Computed values

CaSrHf₂O₆ (calcium strontium hafnium oxide) (P4/mmm)
functional: MACE-MPA-0+D3(BJ) (machine-learned potential)
remark: without LO-TO splitting
highest Γ-point phonon frequency: 847 1/cm

TiSiO₄ (titanium orthosilicate) (Cmmm)
functional: r2SCAN meta-GGA
remark: doubtful: it includes the strain energy of another functional's geometry
E_f: -3.06 eV/atom

MoP (molybdenum monophosphide) (P6₃/mmc), -1.5% uniaxial strain parallel to [11̄00]
functional: DFT (PBEsol)
calculated energy band gap: 0.00 eV
measured: unstrained MoP (P-6m2): band gap 0 eV (a metal, no gap)

Ga₃AlN₄ (gallium aluminum nitride) (C2/m)
functional: r2SCAN meta-GGA
average Ga-site bond length (6 nearest neighbors): 2.101 angstrom

ScAlO3 (R32), R3 order with 29% unlike pairs
functional: rigid-ion Morse (force field)
v_t (polycrystal): 5.026 km/s
θ_D from the mean sound velocity: 776.0 K
measured: ScAlO3 (perovskite, Pnma): transverse speed of sound 5.72 km/s (isotropic aggregate value)

AlBN2 (R3m), +1% uniaxial strain along [0001]
functional: DFT-LDA
calculated energy band gap: 3.05 eV

wurtzite indium monoarsenide (P6₃mc)
functional: DFT (PBEsol)
K_0: 55 GPa
measured: InAs (zincblende, F-43m): bulk modulus 60 GPa

Pb₇Bi₄Se₁₃ (lead bismuth selenide) (C2/m), +0.5% uniaxial strain parallel to [100]
functional: r2SCAN+rVV10
reciprocal of the direction-averaged inverse hole effective mass: 0.730 m_e

KNbS₃ (potassium niobium sulfide) (R3m)
functional: MACE-MPA-0+D3(BJ) (machine-learned potential)
E_f: -1.06 eV/atom

ScBN₂ (P6̄m2)
functional: rev-vdW-DF2
remark: without LO-TO splitting
highest Γ-point phonon frequency: 957 1/cm

AgCu2Al3 (P2/m)
functional: LAK
DOS near E_F (about ±0.2 eV): 0.288 states/eV per atom

YNbO4 (P-4m2), at 3 GPa
functional: DFT-LDA
a-axis lattice constant: 3.501 angstrom
unit cell dimension c: 5.237 angstrom
density: 6.358 g/cm^3
largest O–ligand distance in the first coordination shell: 2.515 angstrom
dilatation ΔV/V: -1.472 %
measured: YNbO4 (β-fergusonite, C2/c) at ambient pressure: density 5.57 g/cm³ (calculated from cell)

Ti₂Mo₂VN₅ (titanium molybdenum vanadium nitride) (I4mm)
functional: PET-OMat-S (machine-learned potential)
remark: without LO-TO splitting
highest Γ-point phonon frequency: 650 1/cm

MoWSe₂Te₂ (P3m1), +2% equibiaxial strain in (0001), other strain components zero
functional: rev-vdW-DF2
mean distance to the closest neighbouring atom: 2.628 angstrom
shortest center-to-vertex distance in the Se coordination polyhedron: 2.573 angstrom
largest Se–ligand distance in the first coordination shell: 2.578 angstrom

Bi₂SeTe₂, 2D sheet
functional: DFT (PBEsol)
E_f: -0.33 eV/atom

InAuO (indium gold oxide) (Cmme)
functional: r2SCAN meta-GGA
atomic volume: 20.3 Å3/atom

AuCu₂ intermetallic (P3̄m1), -1% uniaxial strain parallel to [0001]
functional: PW91+SOC
calculated energy band gap: 0.00 eV

MoWGeSi₃ (Amm2)
functional: PBEsol+SOC
DOS near E_F (about ±0.2 eV): 0.100 states/eV per atom

RuNi₃Si₄ (ruthenium nickel silicide) (R3)
functional: SevenNet-0 (machine-learned potential)
remark: without LO-TO splitting
highest Γ-point phonon frequency: 340 1/cm

WTaIrPt (Pmm2), at 12 GPa
functional: r2SCAN meta-GGA
DOS near E_F (about ±0.2 eV): 0.611 states/eV per atom
average Fermi velocity: 4.551 10⁵ m/s

TiW6 (Fmmm), +2.4% biaxial strain in the (001) plane
functional: AM05
DOS near E_F (about ±0.2 eV): 0.609 states/eV per atom

RuO2 (P42/mnm), -1.2% biaxial strain in the (001) plane
functional: r2SCAN+rVV10
DOS near E_F (about ±0.2 eV): 0.461 states/eV per atom

MgGa₂P₂ (magnesium gallium phosphide) (R3̄m)
functional: WC
atomic volume: 19.5 Å3/atom

MgZn₃O₄ (magnesium zinc oxide) (Pmm2)
functional: LAK
remark: doubtful
reciprocal of the direction-averaged inverse hole effective mass: 0.789 m_e